[PBEsol] NiSi2 (space group Fm-3m), -1% uniaxial strain along [111]: mean atomic volume = 13.1 Å^3/atom [measured: unstrained NiSi2 (Fm-3m): volume = 13.17 Å³/atom (diffraction)]
[PET-OMAD-S (machine-learned potential)] Al7Ga2P3As6 (space group Cm), -1.5% [100] uniaxial strain: mean atomic volume = 21.8 Å^3/atom